Calculated properties

GGA-PBE run on monoclinic HfTi₂NbN₄ (P2/m) finished: V/N = 10.5 A^3/atom
non-SCC DFTB (tight binding) run on β-Si3N4 (P63/m) finished: V/N = 10.5 A^3/atom; vs expt.: volume = 10.40 Å³/atom (295 K, diffraction)
PBE+D3(BJ) run on wurtzite ZnS (P63mc) finished: theoretical direct gap E_g,dir = 2.071 eV; vs expt.: band gap = 3.91 eV (2H, 2 K, gap at Gamma)
MACE-MPA-0 (machine-learned potential) run on trigonal ordered CuGa₀.₅Al₀.₅O₂ (P3̄m1) (remark: without LO-TO splitting) finished: highest-frequency Γ mode without LO–TO splitting = 724 cm-1
PBE+U run on orthorhombic EuTmMnC₂ (Pnma) finished: V/N = 16.3 A^3/atom
PBE+D3(BJ) run on hexagonal WSSe (P6̄m2), +2% biaxial strain in the (0001) plane finished: average electron effective mass = 0.41 m0
LDA run on tetragonal Ca₃Cu₂O₄Cl₂ (I4/mmm), +1% biaxial strain in the (001) plane finished: elastic strain energy = 2.300 meV per atom
vdW-DF2 run on cubic PdCd₃ (Pm3̄m), -1.5% uniaxial strain along [001] finished: D(E) averaged from about 0.2 eV below to about 0.2 eV above E_F = 0.330 states/eV per atom, average Fermi velocity = 11.59 10⁵ m/s, elastic strain energy = 0.657 meV per atom, uniaxial tensile stress (negative in compression) = -0.548 GPa
GGA-PBE run on monoclinic Pb₂SbTaS₆ (C2/m) finished: theoretical direct gap E_g,dir = 0.434 eV
HSE06@PBE run on InGa2AlSb4 (Pmm2), -2.25% biaxial strain in the (100) plane, other dimensions held finished: theoretical energy band gap = 0.93 eV
optB88-vdW run on trigonal LaIBr (P3̄m1), P-3m1 order with 25% unlike pairs (remark: doubtful) finished: D(E) averaged from about 0.4 eV below to about 0.4 eV above E_F = 0.850 states/eV per atom
PBE+D3(BJ) run on CdI2-type tin diselenide finished: isotropic shear modulus μ (Hill approximation) = 19.64 GPa, Young's modulus E in the Hill approximation = 49.47 GPa, C11 = 102.8 GPa, C12 = 28.24 GPa, C13 = 17.76 GPa
LDA run on CuAu-type Ga₀.₅In₀.₅P, +2.4% biaxial strain in the (001) plane, other dimensions held finished: elastic strain energy = 13.36 meV per atom, mean in-plane normal stress in the tension-positive convention = 3.859 GPa
r²SCAN run on hexagonal Pb₂Bi (P6₃/mmc) (remark: doubtful) finished: D(E) averaged from about 0.2 eV below to about 0.2 eV above E_F = 0.489 states/eV per atom
GGA-PBE run on orthorhombic ordered Hf₀.₂₅Zr₀.₂₅Ti₀.₅O₂ (C222), +1.5% uniaxial strain along [010] (remark: doubtful) finished: average electron effective mass = 0.84 m0
GGA-PBEsol run on NaLiY2S4 (P1), Cm order (remark: doubtful: it relaxed to a cell whose proportions differ from the given one's by over 8%) finished: energy relative to the C2/m ordering = 22.41 meV per atom
LDA run on cubic C (carbon) (Fd3̄m) finished: V/N = 5.5 A^3/atom; vs expt.: volume = 5.67 Å³/atom (diffraction)
SevenNet-l3i5 (machine-learned potential) run on monoclinic VCo₂PtSi₂ (P2₁/m) (remark: without LO-TO splitting) finished: highest-frequency Γ mode without LO–TO splitting = 394 cm-1
GGA-PBEsol run on orthorhombic ZnIn₂Se₄ (zinc indium selenide) (Aem2), -2.4% biaxial strain in the (001) plane (remark: doubtful) finished: hole conductivity effective mass (directional harmonic mean) = 0.210 m0
PBE0@PBE run on HfO2 (P42/nmc), +2% uniaxial strain along [001] finished: theoretical direct gap E_g,dir = 7.277 eV; vs expt.: unstrained HfO2 (monoclinic, P21/c): smallest direct gap = 5.61 eV (powder, 300 K, diffuse reflectance)
HSE06@PBE run on rhombohedral Li₂NbAsO₆ (R3), -1.5% uniaxial strain along [0001] finished: theoretical energy band gap = 4.81 eV
GGA-PBEsol run on Zr2FeBiTe2 (P-4m2), +1.5% biaxial strain in the (001) plane finished: (001) out-of-plane strain = -1.354 %
AM05 run on trigonal ScBP₂ (P3̄m1), at 5 GPa finished: theoretical energy band gap = 0.00 eV
vdW-DF2 run on orthorhombic SnSi₂O₆ (C222) (remark: doubtful: it includes the strain energy of another functional's geometry) finished: ΔH_f = -2.27 eV per atom
GGA-PBEsol run on Cu (copper), at 4 GPa finished: D(E) averaged from about 0.2 eV below to about 0.2 eV above E_F = 0.292 states/eV per atom, average Fermi velocity = 11.05 10⁵ m/s, melting temperature T_m = 1575 K; vs expt.: Cu (fcc, Fm-3m) at ambient pressure: melting point = 1083 °C (in vacuum)
GGA-PBE run on cubic perovskite AlBiO₃ finished: isotropic shear modulus μ (Hill approximation) = 115.5 GPa, Young's modulus E in the Hill approximation = 287.7 GPa, C11 = 310.0 GPa, C12 = 128.1 GPa, C44 = 135.4 GPa
r²SCAN run on tetragonal HfTaB₂ (P4/mmm), on the lattice of HfTaC2 (remark: without LO-TO splitting) finished: highest-frequency Γ mode without LO–TO splitting = 721 cm-1
GGA-PBEsol run on orthorhombic Co₂NiSi₆ (Cmmm) finished: D(E) averaged from about 0.4 eV below to about 0.4 eV above E_F = 0.257 states/eV per atom, energy relative to the I4/mmm ordering = -3.073 meV per atom
r²SCAN run on Sr2FeAlO5 (Ima2) finished: net magnetization = 0.00 μB per atom
r²SCAN run on Ag2CuSn (Pmn21) finished: V/N = 17.3 A^3/atom
GGA-PBEsol run on VMoC (I-4m2) finished: D(E) averaged from about 0.2 eV below to about 0.2 eV above E_F = 0.704 states/eV per atom
rVV10 run on monoclinic In₄Sb₂STe₈ (C2/m) finished: V/N = 32.2 A^3/atom